We ran GFN1-xTB (tight binding) on B2NP (space group P3m1) and found that its atomic volume is 10.0 Å³ per atom.
When Ba2HfZrO6 (space group P4/mmm) is calculated with DFT-PBEsol, the crystal density is 7.315 g/cm^3, the nearest-neighbor distance averaged over all atoms is 2.256 angstrom, the lattice parameter along the a axis is 4.173 angstrom, the lattice parameter c is 8.348 angstrom and the mean distance d$_{avg}$ of the 12 nearest atoms from the Ba site is 2.951 angstrom.
We ran DFT-PBEsol on orthorhombic KNaTaNbO$_{6}$ (space group Pmmm) (remark: without LO-TO splitting) and found that its highest Γ-point phonon frequency is 902 cm⁻¹.
When orthorhombic FePtNi$_{2}$ (space group Pmmm) is calculated with DFT-r2SCAN, the net magnetization is 1.22 μB/atom.
When tetragonal BaTiO3 (space group P4mm) (+0.5% uniaxial strain along [001]) is calculated with DFT-PBE, the avg. transverse strain ε$_{T}$ is -0.105 %.
When 3C-SiC (space group F-43m) (+3.6% uniaxial strain along [110], other dimensions held) is calculated with DFT-r2SCAN, the computed E$_{g}$ is 1.47 eV. Measurements on unstrained SiC (3C, F-43m) find a band gap of 2.3 eV (indirect).
When cubic Laves phase HfMo$_{2}$ is calculated with SevenNet-0 (machine-learned potential), the atomic volume is 18.2 Å³ per atom. Experimentally, it has a volume of 17.97 Å³/atom (diffraction).
We ran PBE+U on EuZnSe2 (space group Pnma) and found that its net magnetization is 0.00 μB/atom.
When trigonal Ga$_{2}$InB$_{3}$As$_{6}$ (space group P3m1) is calculated with PET-OMAD-S (machine-learned potential) (remark: doubtful: it includes the strain energy of another functional's geometry), the formation enthalpy is 0.22 eV atom⁻¹.
When tetragonal Pb$_{3}$SnTe$_{4}$ (space group P4/mmm) (+1.2% biaxial strain parallel to (001)) is calculated with AM05, the atomic volume is 34.3 Å³ per atom.
We ran DFT-r2SCAN on orthorhombic Pb$_{2}$HfTiO$_{6}$ (space group Pmm2) (+1% biaxial strain parallel to (001)) (remark: without LO-TO splitting) and found that its highest Γ-point phonon frequency is 711 cm⁻¹.
When c-boron nitride is calculated with DFT-HSE06, the computed minimum direct band gap is 10.45 eV. In experiments on BN (hexagonal (layered), P63/mmc), the smallest direct gap is 6.42 eV (film, 300 K, photocurrent excitation spectroscopy).
We ran DFT-PBEsol on SnGeSi10 (space group Cm) (+2.4% biaxial strain in the (001) plane, other dimensions held) and found that its computed E$_{g}$ is 0.29 eV.
We ran BKS (force field) on SiO2 (space group P6222) (+2% biaxial strain in the (11-20) plane) and found that its E$_{strained}$ − E$_{unstrained}$ is 8.104 meV per atom and its mean in-plane stress σ$_{∥}$ (positive = tensile) is 4.706 GPa.
When tetragonal GaBP$_{2}$ (space group P-4m2) (in the unit cell of InBP$_{2}$) is calculated with PET-OMat-S (machine-learned potential) (remark: without LO-TO splitting), the highest Γ-point phonon frequency is 584 cm⁻¹.
We ran GW (G₀W₀@PBE) on Ga4SeS3 (space group Pm) and found that its computed minimum direct band gap is 2.889 eV.
We ran SevenNet-l3i5 (machine-learned potential) on rhombohedral Pd$_{3}$Bi$_{2}$Se$_{2}$ (space group R-3m) and found that its G$_{H}$ is 19.65 GPa, its modulus of elasticity (Hill average) is 53.83 GPa, its elastic stiffness coefficient c$_{11}$ is 82.94 GPa, its elastic stiffness coefficient c$_{12}$ is 50.19 GPa, its elastic stiffness coefficient c$_{13}$ is 58.22 GPa and its elastic stiffness coefficient c$_{33}$ is 146.7 GPa.
We ran DFT-PBEsol on CoNi3Si4 (space group R3) and found that its D(E$_{F}$) is 0.238 states/eV per atom.
We ran r2SCAN+D4 on B2 LaHg (-1.5% biaxial strain parallel to (001)) and found that its near-Fermi-level density of states (DOS, window half-width ≈ 0.2 eV) is 1.377 states/eV per atom, its Fermi velocity averaged over the Fermi surface is 3.227 10⁵ m/s, its E$_{strained}$ − E$_{unstrained}$ is 1.502 meV per atom and its mean in-plane stress σ$_{∥}$ (positive = tensile) is -0.662 GPa.
When HfZrCl8 (space group P2) (+3% biaxial strain in the (001) plane) is calculated with PBE+D3(BJ), the E$_{strained}$ − E$_{unstrained}$ is 3.759 meV per atom and the mean in-plane stress σ$_{∥}$ (positive = tensile) is 0.815 GPa.
We ran DFT-r2SCAN on orthorhombic Hf$_{2}$SiGeO$_{8}$ (space group Imm2) and found that its average electron effective mass is 0.45 m0.
When rhombohedral Rb$_{2}$Co$_{3}$MnF$_{12}$ (space group R-3m) is calculated with DFT-r2SCAN, the computed lowest unoccupied minus highest occupied band energy on the Brillouin-zone sampling grid (can exceed the band gap, 0 if smaller than 0.1 eV) is 0.19 eV.
We ran DFT-PBE on orthorhombic MgCdZn$_{2}$O$_{4}$ (space group Amm2) (+0.75% [010] uniaxial strain) and found that its average electron effective mass is 0.18 m0.
We ran DFT-PBEsol on alpha-trigermanium tetranitride and found that its average electron effective mass is 0.26 m0.